Task: estimate the WC result for Mg3BN3 in P4/mmm (at 12 GPa).
Answer: calculated band gap 0.21 eV

Q: What does hybrid DFT (HSE06) give for NaAuSrSe2 in P2/c?
A: The calculated band gap is 3.03 eV.

Task: estimate the DFT (PBEsol) result for AgLiZnTe2 in P3m1 (remark: doubtful).
Answer: average electronic part of the relative permittivity 11.42 and mean long-wavelength refractive index 3.379

Task: estimate the WC result for Fe2CoIr6 in P-31m (+1.5% biaxial strain in the (0001) plane).
Answer: magnetization M 0.72 μB/atom

Q: What does hybrid DFT (HSE06) give for SrEuPt2Ge6 in Amm2?
A: The V/N is 20.4 A^3/atom.

Q: What does HSE06+D3 give for TiClI3 in P63mc (at 1.5 GPa) (remark: without LO-TO splitting)?
A: The highest Γ-point phonon frequency is 473 cm-1.

Q: What does PET-OMat-S+D3(BJ) (machine-learned potential) give for 3R-WSe2 in R3m?
A: The ΔEf is -0.55 eV atom⁻¹.
In experiments on WSe2 (P63/mmc), the formation enthalpy is -185.3 kJ/mol (298 K).

Q: What does OFR2 give for Ca2TaNO3 in Cmcm?
A: The V/N is 13.5 A^3/atom.

Q: What does r²SCAN+SOC give for InGa4As2Sb3 in R3m (-1.5% uniaxial strain along [0001])?
A: The calculated band gap is 0.00 eV.

Task: estimate the HSE06+BSE result for ordered Ga0.25Al0.75N in P3m1 (-0.75% uniaxial strain along [0001]).
Answer: BSE refractive index at 589 nm 2.225

Q: What does hybrid DFT (HSE06) give for Pt5SnSi in P4/mmm?
A: The calculated band gap is 0.00 eV.

Task: estimate the DFT (r2SCAN) result for NaAg4Cl5 in I4/mmm (-0.75% uniaxial strain along [001]) (remark: without LO-TO splitting).
Answer: highest Γ-point phonon frequency 205 cm-1

Q: What does DFT (PBEsol) give for HfZr2AlC4 in Pmmm?
A: The calculated band gap is 0.00 eV.

Q: What does DFT (r2SCAN) give for SnPb2Se3 in P-3m1?
A: The lowest zone-center optical phonon frequency (negative if imaginary) is -25.94 cm-1.

Task: estimate the PET-OMAD-S (machine-learned potential) result for W2Ru3Ir3 in Amm2.
Answer: ΔEf -0.27 eV atom⁻¹

Q: What does DFT (PBEsol) give for SnCd3SeTe3 in R3m (on the lattice of SnGe3SeTe3)?
A: The density of states N(E) averaged over approximately EF ± 0.2 eV is 0.158 states/eV per atom.

Q: What does vdW-DF2 give for SnBi4S7 in P-3m1 (-1.2% uniaxial strain along [11-20])?
A: The V/N is 28.7 A^3/atom.

Q: What does GW (G0W0 from r²SCAN) give for trigonal Li2ZrF6?
A: The calculated smallest direct gap is 11.19 eV.

Task: estimate the DFT (r2SCAN) result for ZrMoC in P31m.
Answer: ΔEf -0.48 eV atom⁻¹

Task: estimate the hybrid DFT (HSE06) result for Co2PbGe2 in P-3m1.
Answer: V/N 15.9 A^3/atom

Q: What does HSE12s give for CoAsS in Pmn21?
A: The V/N is 14.7 A^3/atom.
When CoAsS (Pca21) is measured, the volume is 14.51 Å³/atom (diffraction).

Task: estimate the r²SCAN+SOC result for Ag2ZnSnS4 in I-4 (remark: doubtful: it includes the strain energy of another functional's geometry).
Answer: ΔEf -0.52 eV atom⁻¹

Q: What does DFT (PBEsol) give for FrK2I2Cl in Cm?
A: The average electronic part of the relative permittivity is 2.871 and the mean long-wavelength refractive index is 1.694.

Task: estimate the DFT (r2SCAN) result for HfPb2GeO8 in Cmm2.
Answer: V/N 12.4 A^3/atom